DFT-PBE gives SiO2 (silica) in F-43m a volume of 24.5 Å³/atom. In the lab, SiO2 (P3121) shows a volume of 12.58 Å³/atom (diffraction).
G0W0 from r2SCAN, before the exciton predicts that Ca2SeCl2 in P-3m1 has a theoretical Eg (G0W0, no excitonic correction) of 5.72 eV.